{"compound": "Ca2Au4AgAl3", "space_group": "C222", "system": "Hg substituting for Al (5-fold site), 1 in 9", "method": "hybrid DFT (HSE06)", "D(E) averaged from about 0.4 eV below to about 0.4 eV above E_F [states/eV per atom]": 0.352}
{"compound": "MgSe₂Zn", "space_group": "Cm, #8", "system": "neutral point defect Mg_Zn (site 2 of 3), pure-element reservoirs, 24-atom supercell", "method": "hybrid DFT (HSE06)", "remark": "doubtful: it includes the strain energy of another functional's geometry", "defect formation energy [eV]": -1.07}
{"compound": "Al₃CuNi₄", "space_group": "P4/mmm, #123", "method": "PET-OMat-S (machine-learned potential)", "atomic volume [A^3/atom]": 11.8}
{"compound": "chalcopyrite magnesium silicon arsenide", "space_group": "I4̄2d, #122", "system": "point defect Sb_As, substitution level 1/32", "method": "HSEsol", "calculated largest gap near E_F [eV]": 1.721, "calculated energy separation between the highest filled and lowest empty states [eV]": 1.721, "experiment": "undoped MgSiAs2 (I-42d): band gap = 1.83 eV"}
{"compound": "CoMn", "space_group": "Pmma, #51", "system": "(100) surface plane, slab thickness = 9.7 Å", "method": "hybrid DFT (HSE06)", "E_vac − E_F [eV]": 5.19}
{"compound": "ZrIr2In", "space_group": "I4/mmm", "method": "r2SCAN+D3(BJ)-ATM", "formation energy from the elements [eV atom⁻¹]": -0.74}
{"compound": "Zn2Cr3O8", "space_group": "C2/m", "method": "DFT (LDA)", "magnetic moment per atom [μB per atom]": 0.46}
{"compound": "Mo5Se8Te2", "system": "neutral Te-on-Se antisite (site 4 of 8) in a sheet, 30-atom cell", "method": "DFT-PBEsol", "remark": "doubtful", "ionization energy [eV]": 5.12}
{"compound": "CaZnAsCl", "space_group": "R-3m", "system": "sheet, 1 layer", "method": "optB86b-vdW", "ionization energy [eV]": 4.98}
{"compound": "CuNaPRb", "space_group": "P2₁/m, #11", "method": "hybrid DFT (HSE06)", "atomic volume [A^3/atom]": 26.6}
{"compound": "CoMoRuTi₃", "space_group": "P4mm, #99", "system": "neutral point defect Va_Ti (next to 4 Co, 4 Ru and 6 Ti), pure-element reservoirs, 24-atom supercell", "method": "PET-OMat-S (machine-learned potential)", "defect formation energy [eV]": 3.53}
{"compound": "Pt₃S₂Se₆V", "space_group": "Pm, #6", "system": "two-dimensional structure, 1-layer slab", "method": "DFT (LDA)", "largest local magnetic moment (spin contribution) [μ_B]": 1.094}
{"compound": "S₅Se₅Sn₄Ti", "system": "neutral point defect Va_Se (site 4 of 5) in a sheet, simulation box of 30 atoms", "method": "hybrid DFT (HSE06)", "electron affinity [eV]": 5.30}
{"compound": "Sc2IrAl", "space_group": "P4/mmm", "system": "neutral Sc vacancy, 32-atom cell", "method": "DFT-PBEsol", "D(E) averaged from about 0.4 eV below to about 0.4 eV above E_F [states/eV per atom]": 0.511}
{"compound": "O₈Sb₂SrZr", "space_group": "Cmmm, #65", "method": "hybrid DFT (HSE06)", "K_0 [GPa]": 172}
{"compound": "Al₂CoNi₃", "space_group": "P4mm, #99", "system": "point defect Ga_Al (next to 4 Co and 4 Ni), substitution level 1/8", "method": "DFT-PBEsol", "D(E) averaged from about 0.4 eV below to about 0.4 eV above E_F [states/eV per atom]": 1.062, "spin polarisation of the electronic states near the Fermi level [%]": -22.51, "largest local magnetic moment (spin contribution) [μ_B]": 0.639}